Simulation summary

ScPt2Zn3 (space group P6/mmm), -0.5% biaxial strain in the (0001) plane by r2SCAN+D3(BJ) → density of states within about 0.2 eV of the Fermi level 0.520 states/eV per atom, energy relative to the unstrained cell 0.595 meV/atom, mean in-plane stress, positive in tension -1.307 GPa
Al2NP (space group Cm), -3% uniaxial strain along [100], other dimensions held by sX-LDA → calculated smallest direct gap 0.607 eV
Al2PAs (space group P3m1) by PET-MAD-S 1.6 (machine-learned potential) → mean lattice thermal conductivity at 300 K 64.01 W/(m K), lattice thermal conductivity across the c axis at 300 K 70.84 W/(m K), lattice thermal conductivity along the c axis at 300 K 50.36 W/(m K), mean lattice thermal conductivity at 300 K with a single isotope of each element 64.01 W/(m K)
Sc2ZrGaC (space group P4/mmm), on the lattice of Sc2TiGaC by BEEF-vdW (remark: without LO-TO splitting) → highest zone-center phonon frequency 753 cm⁻¹
Cr6PdPtN2 (space group Fm-3m), +4.5% shear strain between [001] and [110] by PBEsol+DMFT → largest lasting moment of a d shell in the paramagnet 1.061 μB, largest instantaneous moment of a d shell 2.318 μB, mass enhancement of the quasiparticles 2.145
CsRb3TlBr5 (space group P1) by LDA (remark: doubtful: it includes the strain energy of another functional's geometry) → energy of mixing from Cs4TlBr5 and Rb4TlBr5 in the I4 structure 4.345 meV/atom
PdCuGa2 (space group P4/mmm) by MACE-MPA-0 (machine-learned potential) → formation energy -0.28 eV per atom
Si3Ge2Sn (space group P3m1), -2.4% uniaxial strain along [0001] by SCAN+rVV10 → volume 22.5 Å³ per atom
RbCo2P2 (space group I4/mmm) by r2SCAN → density of states within about 0.2 eV of the Fermi level 0.432 states/eV per atom
Zr2In2N (space group R-3m) by PET-MAD-S 1.6 (machine-learned potential) → shear modulus (Hill average) 48.69 GPa, Young's modulus (Hill average) 124.2 GPa, elastic constant C11 163.3 GPa, elastic constant C12 42.91 GPa, elastic constant C13 54.21 GPa, elastic constant C33 206.6 GPa
Nb3Mo3CuAl (space group R3) by BEEF-vdW → density of states within about 0.2 eV of the Fermi level 1.139 states/eV per atom
ZnAl2SnN4 (space group I-42m) by r2SCAN → static dielectric constant 9.5
Rb2PoBr6 (space group I4/m) by r2SCAN → volume 36.8 Å³ per atom
δ-Sb2Te, -1.6% uniaxial strain along [1-100] by HSE06+D3(BJ) → calculated band gap 0.00 eV
TlCdInCl6 (space group P312) by PET-MAD-S 1.6 (machine-learned potential) → elastic constant C44 6.85 GPa, Poisson's ratio (Hill average) 0.344, longitudinal speed of sound in a polycrystal 2.659 km/s, transverse speed of sound in a polycrystal 1.298 km/s, elastic Debye temperature 138.4 K
Zr2N2Te (space group P6_3/mmc), -1% biaxial strain in the (0001) plane by MS-PBEl → density of states within about 0.2 eV of the Fermi level 0.108 states/eV per atom, energy relative to the unstrained cell 2.954 meV/atom, mean in-plane stress, positive in tension -2.933 GPa
MoB3 (space group R-3m), +1.6% biaxial strain in the (0001) plane by HSE12s → calculated band gap 0.00 eV
Y4SbAs3 (space group Pm-3m) by r2SCAN → transverse speed of sound in a polycrystal 3.039 km/s, elastic Debye temperature 337.7 K
C2F6S (space group P2_1/m), at 1 GPa by PET-MAD-S 1.6+D3(BJ) (machine-learned potential) → volume 12.5 Å³ per atom
Sc3SnO (space group Pm-3m), on the lattice of La3SnO by r2SCAN → calculated band gap 0.00 eV
alpha-MgSO4 by r2SCAN → calculated smallest direct gap 6.634 eV
rock-salt ZrC (space group Fm-3m), -2% uniaxial strain along [111] by rSCAN → volume 12.9 Å³ per atom [observed: unstrained ZrC (Fm-3m): volume 12.98 Å³/atom (298 K, diffraction)]
CaZnSi2N4 (space group I-4) by HSE06 → calculated band gap 4.03 eV
YZnPO (space group R-3m), +4.5% shear strain between [1-100] and [11-20] by PBEsol (remark: without LO-TO splitting) → highest zone-center phonon frequency 459 cm⁻¹